Simulation summary

| compound | space group | case | experiment | method | remark | mean atomic volume [Å^3/atom] |
|---|---|---|---|---|---|---|
| HfSiC2 | P63mc | - | - | PET-OMAD-S (machine-learned potential) | - | 13 |
| Hf2WVO8 | Cmmm | - | - | DFT (r2SCAN) | - | 12 |
| Ge2As2Te5 | P-3m1 | biaxially strained by -3% in the (0001) plane | - | rev-vdW-DF2 | - | 27 |
| TiSe2 | P42/nmc | at 4 GPa | TiSe2 (P-3m1) at ambient pressure: volume = 21.80 Å³/atom (diffraction) | GFN1-xTB (tight binding) | doubtful | 19 |
| ordered Sc0.5Al0.5N | P3m1 | - | - | DFT (LDA) | - | 12 |
| SnSi5 | Imm2 | at p = 0.5 GPa | - | MACE-MPA-0 (machine-learned potential) | - | 23 |
| ordered Zn0.5Hg0.5S0.5Se0.5 | R3m | - | - | PET-OMat-S (machine-learned potential) | - | 25 |
| hexagonal HfB2 | - | -0.8% uniaxial deformation along [0001] | unstrained HfB2 (P6/mmm): volume = 9.90 Å³/atom (diffraction) | optB88-vdW | - | 10 |
| MoTiCr2N4 | P2/m | - | - | DFT (PBEsol) | - | 9 |
| zinc-blende GaP | F-43m | - | volume = 20.24 Å³/atom (diffraction) | DFT (PBE) | - | 21 |
| rock-salt YSe | Fm-3m | - | volume = 23.19 Å³/atom (diffraction) | SCAN | - | 24 |
| HfNb2Mo3N6 | P3m1 | +3% uniaxial deformation along [1-100] | - | DFT (PBEsol) | - | 10 |
| GeTe | P63/mmc | - | GeTe (Fm-3m): volume = 27.27 Å³/atom (diffraction) | DFT (PBEsol) | - | 26 |
| SnSi4C5 | P3m1 | at 3 GPa | - | PET-OMAD-S (machine-learned potential) | - | 11 |
| Cu3AsSe4 | I-42m | - | - | PET-OMAD-S (machine-learned potential) | - | 21 |
| WAl2B2 | Imm2 | - | - | MACE-MPA-0 (machine-learned potential) | - | 12 |